Calculations on VRbN₂ in Fd3̄m, No. 227 with PBEsol (remark: without LO-TO splitting) yield a top optical phonon of 1071 cm-1.
Calculations on AlB2 in P6/mmm (+1% uniaxial strain along [11-20]) with r²SCAN+rVV10 yield a density of states within about 0.2 eV of the Fermi level of 0.116 states/eV per atom, an energy relative to the unstrained cell of 1.607 meV/atom and a uniaxial stress, positive in tension of 5.888 GPa.
With MACE-MPA-0 (machine-learned potential), we obtain for PdPtSi₂ in P2₁/m, No. 11 a volume of 15.0 Å³/atom.
With optB88-vdW, we obtain for TaGe₂ in Pnma, No. 62 a density of states within about 0.4 eV of the Fermi level of 0.477 states/eV per atom.
With r2SCAN, we obtain for Pb₂HfBaO₆ in P4mm, No. 99 a mean electron mass of 0.22 m_e.
Calculations on Al₂TiLaO₆ in P3̄m1, No. 164 (using the LaLuAl₂O₆ cell parameters) with HSE06 yield a largest spin moment on one atom of 0.921 μB.
Calculations on ordered AlI₀.₅Br₀.₅ in C2/m, No. 12 (using the Ga₂IBr cell parameters) with r²SCAN+D3(BJ) yield a theoretical smallest direct gap of 0.819 eV.
With rev-vdW-DF2, we obtain for C₁₈H₁₄O₂S₂ in P1̄, No. 2 (remark: doubtful) a hole mass (harmonic mean over directions) of 1.528 m_e.
Calculations on ordered Sn₀.₂₅Si₀.₇₅O₂ in C2, No. 5 (under biaxial strain of +4.5% in the (001) plane, other dimensions fixed) with PBEsol yield a mean electronic relative permittivity of 2.396 and a long-wavelength refractive index (mean over directions) of 1.548.
Measurements on C2H6Zn (P21/c) find a volume of 10.61 Å³/atom (150 K, diffraction). Calculations on C₂H₆Zn in P2₁/c, No. 14 with HSE06+D3(BJ) yield a volume of 9.7 Å³/atom.
With WC, we obtain for AgUSi in P6₃/mmc, No. 194 a density of states within about 0.2 eV of the Fermi level of 1.331 states/eV per atom, a spin polarisation near the Fermi level of 26.48 % and a largest spin moment on one atom of 1.920 μB.
With PET-MAD-S 1.6 (machine-learned potential), we obtain for NbCdI4 in C2/m (remark: doubtful: it includes the strain energy of another functional's geometry) an energy of formation of -0.57 eV/atom.
With LDA, we obtain for HfTiNbSn in P4mm a volume of 18.4 Å³/atom.
Calculations on ordered Sn₀.₅Si₀.₅C₂N₄ in P4̄3m, No. 215 with r2SCAN yield a volume of 24.2 Å³/atom.
With HISS, we obtain for MoV₃C₄ in P4/mmm, No. 123 a density of states within about 0.4 eV of the Fermi level of 0.411 states/eV per atom.
Calculations on ordered Rb₀.₅K₀.₅BaP in P4̄m2, No. 115 with r2SCAN yield a bulk modulus of 25 GPa.